DFT (PBEsol) run on MoV3Se8 (C2/m), -2.4% biaxial strain in the (001) plane, other dimensions held finished: average nearest-neighbor distance = 2.432 angstrom, shortest Se nearest-neighbour distance = 2.420 angstrom, distance from Se to its farthest first-shell neighbor = 2.470 angstrom
DFT (PBEsol) run on C (Fd-3m), +5.4% shear strain between [110] and [001] finished: average nearest-neighbor distance = 1.506 angstrom, shortest C nearest-neighbour distance = 1.506 angstrom, distance from C to its farthest first-shell neighbor = 1.575 angstrom
MACE-MPA-0+D3(BJ) (machine-learned potential) run on MgLu2S4 (I-42d) finished: total energy with respect to the I41/amd structure = 41.92 meV per atom
DFT (r2SCAN) run on VMn2Hf (Fm-3m) (remark: doubtful) finished: volume = 15.6 Å³ per atom
EAM (force field) run on ZrCu (P4/nmm) finished: volume = 16.5 Å³ per atom
SevenNet-l3i5 (machine-learned potential) run on TlPbBr3 (Pm-3m), in the KPbBr3 lattice finished: bulk elastic modulus = 18 GPa
DFT-LDA run on ordered Sn0.5Ge0.25Si0.25O2 (I-4) finished: theoretical VBM–CBM gap = 1.46 eV
SevenNet-0 (machine-learned potential) run on fluorite-type CuAl2 finished: E_f = -0.20 eV per atom [experiment: CuAl2 (I4/mcm): formation enthalpy = -9.75 kcal/mol (298 K)]
DFT (PBE) run on Sb2STe2, sheet, -2.4% biaxial strain in its plane finished: CBM effective mass = 0.15 m0
DFT (PBE) run on CoNiGe2 (Pmc21), +1.12% shear strain between [100] and [010] finished: theoretical VBM–CBM gap = 0.00 eV
RPBE run on MnBi2Te4, atomically thin sheet finished: maximum local spin moment = 4.141 Bohr magnetons
DFT (PBEsol) run on WPt2Te6 (C2/m) finished: mean distance between the tungsten site and the 6 closest atoms = 2.724 angstrom
BLYP run on wurtzite HgS, -2.4% [11-20] uniaxial strain finished: volume = 28.7 Å³ per atom [experiment: unstrained HgS (F-43m): volume = 25.05 Å³/atom (diffraction)]
DFT (PBEsol) run on Sn3Se2Te (P-3m1), (0001) plane strained biaxially by +0.75% finished: frequency of the lowest Γ-point optical mode (negative values denote imaginary frequencies) = 24.72 cm⁻¹
DFT (r2SCAN) run on Li3PS2Se2 (Fmm2) finished: frequency of the lowest Γ-point optical mode (negative values denote imaginary frequencies) = 39.07 cm⁻¹
DFT-LDA run on HfZrSeS3O2, sheet, -1% biaxial strain in its plane (remark: doubtful) finished: EA = 4.42 eV